Simulation summary

compound, space group, system, method, remark, result, experiment
beta-Li5AlO4, -, -, PBEsol, -, volume per atom 9 A^3/atom, volume 9.35 Å³/atom (diffraction)
Al2PSb, P-4m2, "V_P^{×}, 32-atom supercell", PBE, -, mean radial shift ⟨Δr⟩ of the defect's first neighbours (negative if inward) -0.254 Å; max. displacement of host atoms 0.505 Å, -
Sc4GaAl3N8, Pm, "V_N^{×} (next to 2 Ga and 4 Sc), 32-atom supercell", PBEsol, -, mean radial shift ⟨Δr⟩ of the defect's first neighbours (negative if inward) 0.026 Å; max. displacement of host atoms 0.074 Å, -
NbBi, I4_1md, "(110)-oriented surface, 4.1-Å-thick slab", PBE, -, theoretical energy band gap 0.0 eV, -
SrCdGeTe4, P-42m, -, PET-OMat-S+D3(BJ) (machine-learned potential), without LO-TO splitting, highest phonon wavenumber at q = 0 (without LO–TO splitting) 223 cm⁻¹, -
ZrWSi, P-62m, -, PBE, -, formation energy per atom -0.5 eV atom⁻¹, -
ScGa2Al3N6, Cm, "V_N^{×} (site 2 of 6), 36-atom supercell", RPBE, doubtful, cell spin magnetic moment 0.333 Bohr magnetons; largest local magnetic moment (spin contribution) 0.066 Bohr magnetons, -
MgZnO2, P3m1, "(11-20)-oriented surface, 9.8-Å-thick slab", WC, doubtful: it includes the strain energy of another functional's geometry, surface energy γ 1.2 J m⁻², -
TiMoC, P3m1, -, PBE, without LO-TO splitting, highest phonon wavenumber at q = 0 (without LO–TO splitting) 650 cm⁻¹, -
Sn3PbSe4, Pm-3m, -, LDA, -, largest normal-mode wavenumber at the simulation cell's Brillouin-zone center 106.8 cm⁻¹; formation energy referenced to the Fm-3m phases of PbSe and SnSe 2.914 meV atom⁻¹, -
KF, Fm-3m, "(110) surface, 7.5 Å film", PW91, -, theoretical lowest direct bandgap 4.695 eV, "bulk KF (rocksalt, Fm-3m): band gap 10.7 eV"
VNbS4, Cmmm, "(010) surface, 4.1 Å film", PBEsol, -, density of states within about 0.2 eV of the Fermi energy 1.252 states/eV per atom, -
MoPt2-type VNi2, -, "(001)-oriented surface, 11.3-Å-thick slab", PBE, doubtful: it includes the strain energy of another functional's geometry, surface energy γ 2.7 J m⁻², -
Nb2AsP, Pc, "(010)-oriented surface, 4.8-Å-thick slab", r²SCAN+D3(BJ)-ATM, -, surface energy γ 2.0 J m⁻², -
VCr2O6, P4_2/mnm, "(001)-oriented surface, 12.8-Å-thick slab", SevenNet-l3i5 (machine-learned potential), -, surface energy γ 1.3 J m⁻², -
CuPt-ordered InAlP2, R3m, "V_P^{×} (next to 3 Al and 1 In), 28-atom host supercell, chemical potentials taken from the elemental phases", PBEsol, -, formation energy 3.7 eV, -
InGa2Al2As5, Cm, "(010) surface, 8.2 Å film", PBE, -, conduction band minimum below the vacuum level 4.0 eV, -
TaWGeSi3, Amm2, "(010)-oriented surface, 9.2-Å-thick slab", MS2, -, workfunction 4.3 eV, -
MgGeO3, C2/m, "(001)-oriented surface, 17.8-Å-thick slab", HSE06@PBE, -, valence band maximum below the vacuum level 8.4 eV, -
CoNiTi2O6, R3, -, r²SCAN, -, density of states within about 0.4 eV of the Fermi energy 0.596 states/eV per atom; electron spin polarization in an energy window around E_F -13.39 %; largest local magnetic moment (spin contribution) 2.559 Bohr magnetons, -
B6N3As2P, P31m, "(10-10)-oriented surface, 13.4-Å-thick slab", PBEsol, -, valence band maximum below the vacuum level 4.3 eV, -
Mn6AlGaC2, Fm-3m, -, r²SCAN, -, largest local magnetic moment (spin contribution) 3.327 Bohr magnetons, -
Cr12CdHgGe2, Fm-3, -, PBEsol, -, density 9.023 g cm⁻³; mean nearest-neighbour distance 2.214 Å; cell parameter a 9.270 Å; avg. distance from Cd to its 12 NNs 2.643 Å; avg. distance from Hg to its 12 NNs 2.646 Å, -
NiAgCu2, P4mm, -, EAM (force field), doubtful: it relaxed to a cell whose proportions differ from the given one's by over 8%, C44 55.73 GPa; Poisson's ratio (Voigt–Reuss–Hill average) 0.381; polycrystalline longitudinal sound velocity 4.076 km/s; v_t (polycrystal) 1.786 km/s; Debye temperature from elastic constants 253.2 K, -